Computed values

CsMnBi [P4/nmm, no. 129]
functional: PBE
net magnetization: 0.00 μ_B/atom

CdMnCl4, sheet, -2% uniaxial strain in its plane, at right angles to a shortest lattice vector
functional: HSE06
net magnetization: 0.83 μ_B/atom

Cr2GaAs [P21, no. 4], [100]–[010] shear strain: +2.25%
functional: PBEsol
net magnetization: 0.27 μ_B/atom

PtVSi [P63/mmc, no. 194]
functional: LDA
net magnetization: 0.03 μ_B/atom

nickel monoaluminide [R-3m, no. 166], lattice fixed to that of NiPt
functional: LDA
net magnetization: 0.00 μ_B/atom

β-manganese pyrovanadate [C2/m, no. 12], (100) in-plane biaxial strain of +3%, no out-of-plane cell relaxation
functional: PBE+U
net magnetization: 0.91 μ_B/atom

Ag4Cr3CoO8 [C2/m]
functional: PBE+U
net magnetization: 0.19 μ_B/atom

CsCl-type cobalt aluminide
functional: PBEsol
net magnetization: 0.00 μ_B/atom

GdZnTl [P63/mmc, no. 194], (0001) in-plane biaxial strain of +1.6%, no out-of-plane cell relaxation
functional: PBEsol
net magnetization: 2.46 μ_B/atom

manganese phosphorus trisulfide [C2/m, no. 12], under biaxial strain of +2% in the (001) plane
functional: r2SCAN
net magnetization: 0.00 μ_B/atom

LaGdV2O6 [P4/mmm, no. 123]
functional: HSE06
remark: not the ground state; doubtful
net magnetization: 1.10 μ_B/atom

Ti7Cu3Al4 [P4mm, no. 99], under biaxial strain of -1% in the (001) plane
functional: PBE
net magnetization: 0.01 μ_B/atom

LuVAg [Fmm2, no. 42]
functional: PBE
net magnetization: 0.00 μ_B/atom

La2MnNiO6 [Fm-3m, no. 225]
functional: revPBE
net magnetization: 0.50 μ_B/atom
measured: La2MnNiO6 (P21/c): saturation moment per atom 0.42 μB (polycrystal, magnetization at 5 K)

manganese aluminum boride MAB phase
functional: LDA
net magnetization: 0.14 μ_B/atom

copper cobalt tin sulfide [Fmm2, no. 42], +2% axial strain in the [010] direction
functional: PBEsol
net magnetization: 0.00 μ_B/atom

Ba2MnIn2O6 [I4/mmm, no. 139]
functional: r2SCAN
net magnetization: 0.39 μ_B/atom

CoNiC2 [P4/mmm, no. 123]
functional: PBEsol
net magnetization: 0.22 μ_B/atom

VFe2Sn [I4/mmm, no. 139], under biaxial strain of +1% in the (100) plane
functional: PBE
net magnetization: 0.00 μ_B/atom

CdCrSSe [R3m, no. 160]
functional: PW91
net magnetization: 0.00 μ_B/atom

copper chromium disulfide [R3m, no. 160]
functional: HSE06
net magnetization: 0.75 μ_B/atom

GdPd [Cmcm, no. 63], -1% axial strain in the [010] direction
functional: PBEsol
net magnetization: 3.59 μ_B/atom

CdCoO2 [P4/mmm]
functional: revTPSS
remark: not the ground state
net magnetization: 0.75 μ_B/atom

Co3GaN [Pm-3m]
functional: LAK
net magnetization: 0.77 μ_B/atom